In experiments on PbS (Fm-3m), the band gap is 0.41 eV (powder, diffuse reflectance). With r2SCAN-L, we obtain for galena (PbS) (space group Fm-3m) a calculated maximum bandgap in the neighbourhood of the Fermi energy of 0.698 eV and a calculated E_LUMO − E_HOMO of 0.698 eV.
Calculations on a slab cut parallel to the (101̄0) plane of platinum (approx. thickness 10 Å, Rh instead of the outermost Pt) with mBEEF yield a WF of 5.11 eV.
Calculations on Ni₄Co₈Pd₃Pt (space group P3m1, no. 156) with GGA-PBEsol yield a net magnetization of 1.08 Bohr magnetons per atom.
With GGA-PBEsol, we obtain for a (100) slab of NdRh₂Ge₂ (space group I4/mmm, no. 139) (6.2 Å slab) a net magnetization of 0.71 Bohr magnetons per atom.
With DFT-LDA, we obtain for Zn on the Mo site in beta-molybdenum diboride (substituted fraction x = 1/8) (remark: doubtful: it includes the strain energy of another functional's geometry) an energy of substitution of 3.00 eV.
Calculations on a (100) slab of Zr₂Co₂Al (space group Immm, no. 71) (6.0 Å slab) with GGA-PBEsol yield a near-Fermi-level density of states (DOS, window half-width ≈ 0.2 eV) of 0.975 states/eV per atom.
Calculations on Re on the Ta site (site 1 of 2) in bismuth orthotantalate (space group P1̄, no. 2) (substituted fraction x = 1/4) with r²SCAN yield a total spin moment ms of the cell of 2 μ_B and a maximum spin magnetic moment on a single atom of 0.989 μ_B.
With GGA-PBEsol, we obtain for Cs₄ClF₃ (space group Pm3̄m, no. 221) a heat of formation of -2.43 eV per atom.
Calculations on a neutral Cd-on-Hg antisite (site 3 of 3) in Cd4Hg3Te7 (space group P1) (28-atom cell, from the pure elements) with WC yield a formation energy of -0.22 eV.
With vdW-DF, we obtain for the (010) surface of TiIr2 (space group Cmmm) (11.8 Å film) a surface energy of 2.95 J/m^2.
With HSE, we obtain for a neutral Mo vacancy (site 3 of 3) in NbMo₅PtAg (space group Pmm2, no. 25) (pure-element reservoirs, 32-atom supercell) (remark: doubtful: it includes the strain energy of another functional's geometry) a formation energy of 1.84 eV.
With HSE12s, we obtain for a neutral Br interstitial in ruthenium tribromide (space group P6₃/mcm, no. 193) (supercell size: 24 atoms) a near-Fermi-level density of states (DOS, window half-width ≈ 0.4 eV) of 0.225 states/eV per atom.